PBE+D3(BJ) predicts that trigonal selenium in P3221 (+0.5% biaxial strain in the (0001) plane) (remark: doubtful) has a static permittivity of 25. In the lab, unstrained Se (trigonal, P3121) shows a static permittivity of 8.5.
DFT (PBEsol) gives SnSi7C8 in R3m a lattice constant a of 3.142 Å, a lattice constant c of 61.82 Å, a density of 3.879 g/cm³, a mean distance to the nearest neighbour of 1.893 Å, a shortest distance from Si to its first shell of neighbours of 1.840 Å and a longest distance from Si to its first shell of neighbours of 1.917 Å.
DFT (PBEsol) predicts that cubic Al5CuSe8 in F-43m has a lowest optical phonon at the zone centre (negative if imaginary) of 81.68 cm⁻¹.
DFT (LDA) gives orthorhombic CoTiSi in Pnma (-1.5% uniaxial strain along [010]) an energy relative to the unstrained cell of 1.594 meV/atom and a uniaxial stress, positive in tension of -3.088 GPa.
DFT (PBE) predicts that trigonal ordered Sn0.5Si0.5C in P3m1 has a hole mass (harmonic mean over directions) of 0.457 m_e.
SevenNet-l3i5+D3(BJ) (machine-learned potential) predicts that tetragonal AlY2InN4 in P-4m2 has a volume of 15 Å³ per atom.
PBE0@PBE predicts that AuBr in P42/ncm has a calculated smallest direct gap of 3.155 eV.
DFT (PBEsol) gives tetragonal MoWRe2O12 in P4mm (+0.8% biaxial strain in the (001) plane) a density of states within about 0.4 eV of the Fermi level of 0.160 states/eV per atom and a mean in-plane stress, positive in tension of 4.236 GPa.
DFT (LDA) gives cubic Co4AlLiSe8 in F-43m a volume of 18 Å³ per atom.
AM05 gives monoclinic Zn4Te2SSe in C2 (C2 order) a volume of 24 Å³ per atom.
DFT (PBE) gives tetragonal Pt2Co3Mn3 in P-4m2 (+1% uniaxial strain along [001]) a net moment of 1.8 μB per atom.
DFT (PBE) gives orthorhombic TiPbSe3 in Amm2 (on the lattice of PbTiS3) (remark: doubtful) a density of states within about 0.2 eV of the Fermi level of 0.097 states/eV per atom.
DFT (PBEsol) gives 4H-zinc sulfide (started as P63mc (form 2)) a density of 4.216 g/cm³, a mean distance to the nearest neighbour of 2.318 Å, a lattice constant a of 3.783 Å, a lattice constant c of 12.38 Å and a shortest distance from Zn to another atom of 2.317 Å. As measured, it has a = 3.81, c = 12.45 Å (4H). As measured, ZnS (wurtzite 2H, P63mc) has a density of 4.089 g/cm³ (X-ray density).
DFT (r2SCAN) predicts that an isolated sheet of Zr2S2SeTe (remark: doubtful) has an ionization potential of 5.2 eV.
Stillinger-Weber (force field) predicts that an isolated sheet of tungsten disulfide (WS2) (+1% uniaxial strain along a shortest lattice vector, other dimensions held) has a lowest optical phonon at the zone centre (negative if imaginary) of 276.4 cm⁻¹.
DFT (PBE) predicts that an isolated sheet of ordered ReS0.5Se1.5 (remark: doubtful) has a work function of 4.4 eV.
DFT (PBE) gives monoclinic ordered Sn0.25Si0.75O2 in C2 a volume of 15 Å³ per atom.
MACE-MPA-0 (machine-learned potential) predicts that orthorhombic Ge2N2O in Cmc21 has a volume of 14 Å³ per atom. Measurements on Ge2N2O (Cmc21) find a volume of 13.68 Å³/atom (diffraction).
DFT (PBEsol) predicts that cubic cadmium selenide (CdSe) in Fm-3m (+1.2% uniaxial strain along [111]) has a lowest optical phonon at the zone centre (negative if imaginary) of 100.9 cm⁻¹.
DFT (PBE) predicts that Sn2PbSi in R3m has a bulk modulus of 38 GPa.
SCAN predicts that monoclinic WVN in Cm has a density of states within about 0.2 eV of the Fermi level of 0.702 states/eV per atom.
DFT (PBE) gives trigonal Ta2NbO6 in P-3m1 a density of 9.788 g/cm³, a mean distance to the nearest neighbour of 2.101 Å, a lattice constant a of 3.626 Å, a lattice constant c of 8.205 Å and a mean distance from the Ta site to its 8 nearest neighbours of 2.159 Å.
DFT (r2SCAN) gives orthorhombic RuWO4 in Cmmm (-1.2% biaxial strain in the (001) plane) a density of states within about 0.2 eV of the Fermi level of 0.481 states/eV per atom.
DFT (PBEsol) predicts that cubic sodium (Na) in Im-3m has a volume of 36 Å³ per atom. Measurements on it find a volume of 37.98 Å³/atom (78 K, diffraction).
DFT (r2SCAN) predicts that monoclinic Au7InO4 in C2/m has a mean electron mass of 0.74 electron masses.
SevenNet-l3i5 (machine-learned potential) gives L12 NiFe3 in Pm-3m a volume of 12 Å³ per atom.
DFT (PBE) gives fcc cobalt a volume of 11 Å³ per atom. When it is measured, the volume is 11.13 Å³/atom (291 K, diffraction).
GFN1-xTB (tight binding) gives monoclinic ordered Ge0.3125Si0.6875 in Pm (-0.5% biaxial strain in the (001) plane) (remark: doubtful) a mean electron mass of 0.33 electron masses.
DFT (PBE) gives Zn2SSe in R3m an energy relative to the P3m1 structure of 0.38 meV/atom.
r2SCAN+rVV10 predicts that orthorhombic MoWNb2Se8 in Imm2 has an energy of formation of -0.8 eV per atom.
DFT (PBEsol) predicts that Ta2NbN3 in Imm2 (+1.2% uniaxial strain along [001]) has a lattice constant a of 2.918 Å, a lattice constant b of 17.18 Å, a lattice constant c of 5.135 Å, a density of 12.82 g/cm³, a mean distance to the nearest neighbour of 2.215 Å and a shortest distance from Nb to its first shell of neighbours of 2.220 Å.
rev-vdW-DF2 predicts that rhombohedral AsBN2 in R3m (remark: doubtful) has a mean electron mass of 0.82 electron masses.